| compound | symmetry | case | theory | remark | result | experimental value |
|---|---|---|---|---|---|---|
| rhombohedral Pb₃Zn₂S₃Se₂ | #160 | - | DFT (PBE) | - | density ρ 6.295 g cm⁻³; mean nearest-neighbor separation 2.626 Å; unit-cell parameter a 3.994 Å; lattice constant c 57.64 Å; mean distance between the zinc site and the 6 closest atoms 2.928 Å | - |
| orthorhombic InGa₃P₃Sb | #25 | -2.4% [100] uniaxial strain | optB88-vdW | - | electronic DOS in a window of about ±0.2 eV centered on the Fermi energy 0.043 states/eV per atom; strain energy 4.400 meV/atom; uniaxial stress (tension positive) -2.286 GPa | - |
| Ta3VO10 | Amm2 | +1.6% biaxial strain in the (001) plane, other dimensions held | r2SCAN meta-GGA | - | calculated band gap Eg 2.19 eV | - |
| tetragonal Sn₂FeTaO₆ | #123 | - | WC | not the ground state; doubtful: it includes the strain energy of another functional's geometry | formation energy from the elements -1.70 eV atom⁻¹ | - |
| hexagonal VW₄N₅ | #187 | (0001) biaxial strain, ε = -2.25% | DFT (PBEsol) | - | electronic DOS in a window of about ±0.2 eV centered on the Fermi energy 0.442 states/eV per atom | - |
| cubic perovskite SrRuO₃ | - | 3 GPa | PW91 | not the ground state | electronic DOS in a window of about ±0.2 eV centered on the Fermi energy 0.471 states/eV per atom; degree of spin polarisation around EF -0.43 %; largest on-site spin moment 1.195 Bohr magnetons | SrRuO3 (Pnma): ordered moment 1.4 μB (for Ru, at a low temperature, by neutron diffraction, on a powder) |
| sphalerite-type CdSe | - | (001) biaxial strain, ε = +1% | DFT (PBE) | - | me* 0.05 m_0 | CdSe (F-43m): electron mass 0.119 m_e (film, doped, 10.5 nm, 4.2 K, cyclotron resonance) |
| tetragonal Bi₂O₂Se | #139 | +4.5% [001] uniaxial strain | PW91 | - | calculated band gap Eg 0.55 eV | - |
| rhombohedral HgPSe₂ | #166 | - | PET-OMat-S (machine-learned potential) | - | formation energy from the elements 0.08 eV atom⁻¹ | - |
| Sc2InGaAl2N6 | C2 | - | DFT-LDA | doubtful | orientationally averaged effective hole mass (harmonic average) 0.729 m_0 | - |
| CsI | Fm-3m | - | GW (G₀W₀@PBE) | - | calculated band gap Eg 5.87 eV | CsI (Pm-3m): band gap 6.4 eV |
| trigonal GaAlNAs | #156 | (0001) biaxial strain, ε = -2.4% | DFT (PBEsol) | doubtful | Fermi velocity averaged over the Fermi surface 4.312 10⁵ m/s | - |